{"compound": "MgCu2SnTe4", "space_group": "I-4", "system": "[001] axis strained uniaxially by -0.5%", "method": "DFT-PBEsol", "cell length a [angstrom]": 6.173, "unit cell dimension c [angstrom]": 12.26, "density [g cm⁻³]": 5.548, "average nearest-neighbor distance ⟨d_NN⟩ [angstrom]": 2.607, "shortest Sn–neighbor distance in the first coordination shell [angstrom]": 2.809, "longest Sn–X distance (X = first-shell neighbor) [angstrom]": 2.809}
{"compound": "HfVN2", "space_group": "Pmma", "system": "Pmm2 ordering, 67% unlike pairs", "method": "DFT-PBE", "atomic volume [Å³/atom]": 10.4}
{"compound": "Sc2InAl2N5", "space_group": "R-3m", "system": "[0001] axis strained uniaxially by -1%", "method": "DFT-PBEsol", "strain averaged over the two transverse directions [%]": 0.180}
{"compound": "Ga2PAs", "space_group": "P3m1", "system": "+1.6% uniaxial strain along [0001], other dimensions held", "expt.": "unstrained Ga2PAs (alloy, F-43m): band gap 2.0 eV (300 K)", "method": "DFT-PBEsol", "calculated energy gap [eV]": 0.73}
{"compound": "In3PAsSb", "space_group": "Cm", "method": "RPBE+D3", "atomic volume [Å³/atom]": 30.3}
{"compound": "ScGa2AlO6", "space_group": "Cm", "method": "DFT-PBE", "E_form [eV per atom]": -2.42}
{"compound": "ZnIn2S4", "space_group": "Fd-3m", "expt.": "ZnIn2S4 (hexagonal, P63mc): optical gap 2.44 eV (powder, hydrothermal flower-like particles about 1 um across, approximate value, UV-vis diffuse reflectance)", "method": "HSE06@PBE", "calculated direct band gap [eV]": 2.631}
{"compound": "14H-SiC", "system": "(10-10) plane strained biaxially by +1.5%", "expt.": "unstrained SiC (phase not stated): electron mass 0.6 m_e (mean value)", "method": "DFT-PBE", "electron effective mass m* [m_0]": 0.47}
{"compound": "Li2Au3F6", "space_group": "C2/m", "method": "DFT-PBEsol", "remark": "doubtful: it relaxed to a cell whose proportions differ from the given one's by over 8%", "mean density of states in a window of roughly ±0.4 eV centred on E_F [states/eV per atom]": 0.403}
{"compound": "Y2Mn2Se7", "space_group": "Fd-3m", "method": "DFT-PBEsol", "remark": "not the ground state", "density [g cm⁻³]": 5.610, "average nearest-neighbor distance ⟨d_NN⟩ [angstrom]": 2.533, "cell length a [angstrom]": 12.58, "Se-site bond distance averaged over the first neighbor shell [angstrom]": 2.527}
{"compound": "GaSbTe3", "space_group": "C2/m", "method": "PET-OMAD-S (machine-learned potential)", "remark": "doubtful: it includes the strain energy of another functional's geometry", "E_form [eV per atom]": -0.09}
{"compound": "Cu2CdTiTe4", "space_group": "I-42m", "system": "+0.5% uniaxial strain along [110]", "method": "DFT-PBE", "calculated energy gap [eV]": 0.30}
{"compound": "NbNi9Al2", "space_group": "P4/mmm", "method": "DFT-PBEsol", "E_form [eV per atom]": -0.44}
{"compound": "Sc3InN4", "space_group": "C2/m", "system": "-1.5% equibiaxial strain in (001), other strain components zero", "method": "DFT-PBE", "average nearest-neighbor distance ⟨d_NN⟩ [angstrom]": 2.219, "shortest N–neighbor distance in the first coordination shell [angstrom]": 2.200, "longest N–X distance (X = first-shell neighbor) [angstrom]": 2.340}
{"compound": "HgZn3S3Se", "space_group": "P3m1", "system": "[1-100] axis strained uniaxially by +2%", "method": "optB88-vdW", "electron effective mass m* [m_0]": 0.12}
{"compound": "GeSc2S2Te2", "space_group": "Cm", "system": "pressure: 4 GPa", "method": "DFT-r2SCAN", "atomic volume [Å³/atom]": 23.8}